Simulation summary

HSE06 predicts that YFe<sub>3</sub> intermetallic (R-3m) has a total magnetic moment per atom of 1.86 μ_B/atom. In the lab, it shows a saturation moment per atom of 1.33 μB (2 K, SQUID magnetometry).
BEEF-vdW predicts that Tl2Ba2CaCu2O8 (I4/mmm) has a total magnetic moment per atom of 0.00 μ_B/atom.
LDA gives CoGa<sub>3</sub> intermetallic (P4<sub>2</sub>/mnm) a total magnetic moment per atom of 0.00 μ_B/atom.
PBE gives L21 Fe<sub>2</sub>MnSi (remark: in its own antiferromagnetic order) a total magnetic moment per atom of 0.00 μ_B/atom. In the lab, it shows a saturation moment per atom of 0.44 μB (L21, spontaneous magnetisation at 4.2 or 5 K).
vdW-DF3-opt2 gives D022 TaPd3 (I4/mmm) a total magnetic moment per atom of 0.00 μ_B/atom.
AM05 gives hauerite (MnS2) (Pa-3) a total magnetic moment per atom of 0.33 μ_B/atom.
r2SCANh gives huntite-type GdFe<sub>3</sub>(BO<sub>3</sub>)<sub>4</sub> (remark: in its own antiferromagnetic order) a total magnetic moment per atom of 0.00 μ_B/atom.
PBE+D3 predicts that Ti<sub>2</sub>Ga intermetallic (P6<sub>3</sub>/mmc) has a total magnetic moment per atom of 0.00 μ_B/atom.
HSE06+D3 predicts that tetragonal Fe<sub>2</sub>B (I4/mcm) has a total magnetic moment per atom of 1.66 μ_B/atom. Experimentally, it has a saturation moment per atom of 1.27 μB (CuAl2 type).
BLYP gives Fe<sub>2</sub>BP<sub>3</sub>O<sub>12</sub> (P6<sub>3</sub>/m) (remark: in its own antiferromagnetic order) a total magnetic moment per atom of 0.00 μ_B/atom.
PBE predicts that NiNb2O6 (Pbcn) (remark: in its own antiferromagnetic order) has a total magnetic moment per atom of 0.00 μ_B/atom.
LDA predicts that CeWO<sub>4</sub>Cl (Pc) has a total magnetic moment per atom of 0.11 μ_B/atom.
AM05 gives GdIr2 (Fd-3m) a total magnetic moment per atom of 2.34 μ_B/atom. In the lab, it shows a saturation moment per atom of 2.28 μB (cubic Laves).
HSEsol predicts that FeAl2O4 (Fd-3m) (remark: in its own antiferromagnetic order) has a total magnetic moment per atom of 0.00 μ_B/atom.
r2SCANh gives FeSO4 (Pnma) (remark: in its own antiferromagnetic order) a total magnetic moment per atom of 0.00 μ_B/atom.
RPBE gives D022 VPt<sub>3</sub> (I4/mmm) (remark: in its own antiferromagnetic order) a total magnetic moment per atom of 0.00 μ_B/atom. When it is measured, the saturation moment per atom is 0.025 μB (4.2 K, high-field magnetization to 150 kOe).
HSEsol gives Heusler Rh<sub>2</sub>MnSn (Fm-3m) a total magnetic moment per atom of 1.28 μ_B/atom. Experimentally, it has a saturation moment per atom of 0.775 μB (Heusler, 5 K).
BLYP predicts that A15 Nb<sub>3</sub>Al (Pm-3n) has a total magnetic moment per atom of 0.00 μ_B/atom.
BEEF-vdW gives rutile NiF2 (P42/mnm) (remark: in its own antiferromagnetic order) a total magnetic moment per atom of 0.00 μ_B/atom.
MS2 predicts that B2 ZrCo has a total magnetic moment per atom of 0.52 μ_B/atom.
r2SCANh gives Ti<sub>5</sub>Ge<sub>3</sub> (titanium germanide) (P6<sub>3</sub>/mcm) a total magnetic moment per atom of 0.00 μ_B/atom.
r2SCAN+D3 predicts that orthorhombic CuGeO<sub>3</sub> (remark: in its own antiferromagnetic order) has a total magnetic moment per atom of 0.00 μ_B/atom.
r2SCAN+D4 predicts that rhombohedral BiFeO3 (R3c) (remark: in its own antiferromagnetic order) has a total magnetic moment per atom of 0.00 μ_B/atom. As measured, BiFeO3 (perovskite) has a saturation moment per atom of 0.01 μB (in a saturating field, 5 K, weak ferromagnetism of canted antiferromagnet, epitaxial film, SQUID magnetometry).
OFR2 predicts that L12 CrPt3 (Pm-3m) has a total magnetic moment per atom of 0.69 μ_B/atom. When CrPt3 (Pm-3m) is measured, the saturation moment per atom is 0.63 μB (spontaneous magnetization).